DFT results

CrB-type YGe (Cmcm), -0.8% biaxial strain in the (001) plane
functional: PET-OMAD-S (machine-learned potential)
lowest zone-centre optic mode frequency (negative when imaginary): 103.5 cm-1

InGa₂Bi₃ (I-4m2, tetragonal)
functional: PBEsol
remark: doubtful; metallic, and in good metals electrons carry most of the heat; the lattice part leaves out scattering by electrons, so may be too high
lattice thermal conductivity κ⊥ (normal to c) at 300 K: 4.368 W m⁻¹ K⁻¹

FeCoGa₂ (C2/m, monoclinic)
functional: r²SCAN
remark: doubtful
electronic density of states near the Fermi level (within about 0.4 eV): 0.592 states/eV per atom
near-EF spin polarization: -39.31 %
largest single-site spin moment (m_max): 2.096 μB

Nb₃Hg (Pm-3n, cubic)
functional: HSE06
formation energy from the elements: 0.10 eV per atom

HfV₂C₂ (R-3m, rhombohedral)
functional: PET-MAD-S 1.6 (machine-learned potential)
remark: without LO-TO splitting
maximum zone-center phonon frequency (no LO-TO splitting): 622 cm-1

HfIr₂Cu (P4/mmm, tetragonal)
functional: HSE06
lowest zone-centre optic mode frequency (negative when imaginary): 104.1 cm-1

GaAl₃As₃Sb (P3m1, trigonal)
functional: rMGGAC
remark: doubtful: the run may have ended in a false, metastable or unconverged electronic or spin state
CBM effective mass: 0.21 m0

Y₂AlInI₈ (P-1, triclinic)
functional: rVV10
atomic volume: 41.6 Å^3/atom

YScAlN₃ (P3m1, trigonal), +1% strain applied along the [0001] axis
functional: LAK
direction-averaged hole mass mh (harmonic mean): 0.451 m0
energy difference ΔE with respect to the unstrained lattice: 1.506 meV atom⁻¹
uniaxial stress (tension positive): 4.162 GPa

BiSbSTe₂ (C2/m, monoclinic)
functional: r2SCAN+rVV10
atomic volume: 31.3 Å^3/atom

Cd₂Be₂SSe₃ (Amm2, orthorhombic)
functional: r²SCAN
remark: without LO-TO splitting
maximum zone-center phonon frequency (no LO-TO splitting): 500 cm-1

ordered AlP₀.₆As₀.₄ (R3m, rhombohedral), -2.4% biaxial strain parallel to (0001)
functional: PBEsol
lowest zone-centre optic mode frequency (negative when imaginary): 52.81 cm-1
lattice thermal conductivity (κxx + κyy + κzz)/3 at 300 K: 39.54 W m⁻¹ K⁻¹
lattice thermal conductivity κ⊥ (normal to c) at 300 K: 45.36 W m⁻¹ K⁻¹
orientation-averaged phonon thermal conductivity at 300 K for isotopically pure material: 39.54 W m⁻¹ K⁻¹

SnI2 (C2/m)
functional: HSE06
calculated minimum direct band gap: 2.386 eV
experiment: SnI2 (layered 2H-PbI2 type (1T) monolayer, P-3m1): band gap 2.9 eV (monolayer, film, scanning tunnelling spectroscopy)

RbMgBi (P4/nmm, tetragonal), -1.5% biaxial strain parallel to (110)
functional: TPSS
atomic volume: 36.2 Å^3/atom

Sr₆S₅Se (C2/m, monoclinic)
functional: PBEsol
crystallographic density Dx: 3.905 g/cm^3
mean nearest-neighbor separation: 2.976 Å
lattice parameter a: 7.359 Å
lattice parameter c: 7.358 Å
conventional unit cell angle β: 109.5 °
average of the 6 shortest interatomic distances from the Sr site: 3.004 Å

CsAgCl₂ (P4/nmm, tetragonal)
functional: PBEsol
remark: without LO-TO splitting
maximum zone-center phonon frequency (no LO-TO splitting): 229 cm-1